Calculated properties

[DFT-HSE06] K2OsBr6 (Fm-3m), +2% uniaxial strain along [111]: magnetic moment per atom = 0.2 μB/atom
[DFT (LDA)] In₄MnMgSe₈ (R3m) (remark: not the ground state): magnetic moment per atom = 0.3 μB/atom
[r²SCAN+D3(BJ)] C₂₂H₈NiO₆S₁₂ (P2₁/c): length of lattice vector a = 8.609 Å, unit-cell parameter b = 21.45 Å, cell parameter along the c axis = 7.484 Å, density = 1.960 g/cm^3, mean nearest-neighbour (NN) spacing = 1.343 Å, β angle of the conventional unit cell = 95.77 deg [observed: a = 8.634, b = 21.586, c = 7.596 Å (X-ray diffraction, on the paper's own axes)]
[DFT-PBEsol] tungsten monocarbide (P2₁3): mean density of states in a window of roughly ±0.2 eV centred on E_F = 0.454 states/eV per atom, energy relative to the P4/nmm phase = 506.5 meV/atom
[DFT-PBEsol] GaHgGd (P6₃/mmc), uniaxial strain ε = +2% along [11̄00]: cell volume per atom = 22 Å³/atom
[MS0] SnZn₆ (R3̄m), keeping the Ag₆Sn lattice: mean density of states in a window of roughly ±0.2 eV centred on E_F = 0.363 states/eV per atom
[MS-B86bl] Co₃PdGeSi₃ (R3), P = 20 GPa: mean density of states in a window of roughly ±0.2 eV centred on E_F = 0.402 states/eV per atom
[DFT (LDA)] C₆H₁₀N₂₂O₄ (P1̄), P = 1.5 GPa: calculated VBM–CBM gap = 2.5 eV
[DFT-PBEsol] Cr₂VTiN₄ (Pmm2), P = 1.5 GPa (remark: doubtful): distance from chromium to the furthest atom in its first coordination sphere = 2.058 Å, volumetric strain = -0.539 %
[DFT-r2SCAN] Cd3Zn4S3Se4 (R3m) (remark: doubtful): mean density of states in a window of roughly ±0.4 eV centred on E_F = 0.209 states/eV per atom
[DFT-PBEsol] Ta2IrCo3Ni2 (Cmmm): cell volume per atom = 12 Å³/atom
[DFT-r2SCAN] LiSrAs (P6₃/mmc): effective mass of electrons = 0.43 m_e
[vdW-DF] SiGe₄C₃ (I4̄2m), +1.5% (100) biaxial strain: energy difference ΔE with respect to the unstrained lattice = 5.671 meV/atom, direction-averaged in-plane stress σ_ip (positive for tension) = 3.346 GPa
[GW (G₀W₀@HSE06)] MgPbSnTe3 (P3m1): calculated minimum vertical band gap = 1.057 eV
[r²SCAN+D3(BJ)-ATM] C₁₇H₂₂B₁₀ (P1̄), P = 0.5 GPa (remark: doubtful: the cell isn't fully relaxed): calculated minimum vertical band gap = 2.188 eV
[HSE06+D3] CBrN (Pmmn), +1.6% biaxial strain parallel to (010), zero out-of-plane strain: calculated minimum vertical band gap = 6.520 eV, energy difference ΔE with respect to the unstrained lattice = 0.792 meV/atom, direction-averaged in-plane stress σ_ip (positive for tension) = 0.492 GPa